{"compound": "delafossite AgAlO2", "space_group": "R-3m", "system": "+0.5% biaxial strain in the (0001) plane", "method": "PET-OMat-S+D3(BJ) (machine-learned potential)", "average volume per atom [Å3/atom]": 11.1, "experiment": "unstrained AgAlO2 (P63/mmc): volume 11.09 Å³/atom (diffraction)"}